- Ca3Mg6SnGeSi3 (space group P63): r2SCAN shear modulus of elasticity 42 GPa, tensile modulus 99 GPa
- Sn3RbSb3 (space group Pnma), temperature: 900, bands: hse06, carriers: electrons, doping: 19: perturbation theory (r²SCAN) electronic dielectric constant supplied to AMSET 12.9
- Lu3YO6 (space group Ia-3): r2SCAN mean atomic volume 14.1 Å³ per atom
- OsRu2Ti3P3 (space group Pnma): r²SCAN+rVV10 mean atomic volume 13.7 Å³ per atom
- NS2AsF6 (space group C2/m), (10-1)-oriented surface: r²SCAN+rVV10 specific surface energy 0.20 J/m^2
- HgBaGeTe4 (space group Ama2), temperature: 300: HSE06 κ_L along c at 300 K (HSE06, phonon BTE) 0.59 W/m·K
- LaB2C2 (space group P4/mbm): r2SCAN formation energy -0.53 eV/atom
- Ni4BaO8 (space group R-3m): r²SCAN+U density 4.68 g/cm³, formation energy ΔE_cp relative to the most competing phases 48 meV/atom
- AlBe2F7 (space group P312), temperature: 300, grain: 20: r2SCAN κ_ph ∥ c (300 K, BTE, r2SCAN) 9.22 W/m·K
- beta-K2SO4-type Ba2SiO4, temperature: 300: HSE06 maximum directional lattice thermal conductivity κ_lat at T = 300 K (BTE with HSE06 force constants) 1.01 W/m·K, Tr(κ_L)/3 of the isotope-pure crystal at 300 K from the phonon Boltzmann equation with HSE06 0.90 W/m·K, four-phonon scattering rate normalized to the total rate for heat-carrying phonons at 300 K (BTE at the HSE06 level) 24.5 %, phonon MFP at 50% of cumulative κ_L at 300 K from the HSE06 Boltzmann transport equation 2.6 nm, lattice thermal conductivity along the a axis at 300 K from the Boltzmann transport equation with HSE06 1.01 W/m·K, lattice thermal conductivity along the b axis at 300 K from the Boltzmann transport equation with HSE06 0.91 W/m·K
- Co3Lu5 (space group P4/ncc): PBEsol mean atomic volume 19.5 Å³ per atom
- Ta2PbTlO5F3 (space group P21/c): HSE06 calculated direct gap E_g^dir 4.20 eV
- ZnCu (space group P-6m2): r²SCAN+rVV10 net magnetization 0.00 μB per atom
- PbS2 (space group P2): optB86b-vdW calculated bandgap energy 0.81 eV
- wurtzite AlSb: r²SCAN+rVV10 density 4.23 g/cm³, formation energy ΔE_cp relative to the most competing phases 7 meV/atom, energy of cohesion 3.50 eV/atom; vs expt.: AlSb (F-43m): cohesive energy 3.6 eV per atom; AlSb (zincblende, F-43m): density 4.22 g/cm³
- Ag3Li4Se (space group Cmcm), (041)-oriented surface: r2SCAN specific surface energy 0.64 J/m^2
- SnOs4Sc3 (space group Im-3m), (110)-oriented surface: r2SCAN specific surface energy 1.96 J/m^2
- IrTcSi3 (space group P-4c2): r2SCAN formation energy -0.58 eV/atom
- Sc2Mg2LiAsS4 (space group C2/m), (201)-oriented surface: r²SCAN+rVV10 specific surface energy 0.72 J/m^2
- AlAsO4 (space group Cmmm): a fit to the RPA's screening (on r²SCAN's bands) reciprocal screening length 1.51 Å⁻¹
- CrSc2C3 (space group P63/mmc): PBEsol mean atomic volume 10.9 Å³ per atom; vs expt.: CrSc2C3 (Pbam): volume 11.17 Å³/atom (diffraction)
- Ir4Os2Mo2TaLi3 (space group Immm): r²SCAN+rVV10 density 15.46 g/cm³, formation energy ΔE_cp relative to the most competing phases 97 meV/atom, energy of cohesion 6.31 eV/atom, density of states at the Fermi energy 0.11 per eV per atom
- Ti3Sc2YB12 (space group P6/mmm), spin-orbit: if heavy: phonons alone in r²SCAN, at 300 K resistivity due to phonon scattering at 300 K, calculated with the r2SCAN functional and any correction for spin-orbit interaction 8.23 uOhm cm, r2SCAN electron mean free path at 300 K, including any spin-orbit correction 15.7 nm
- Ga4Zn3CuBa16N16 (space group Imm2): optB86b-vdW mean atomic volume 22.1 Å³ per atom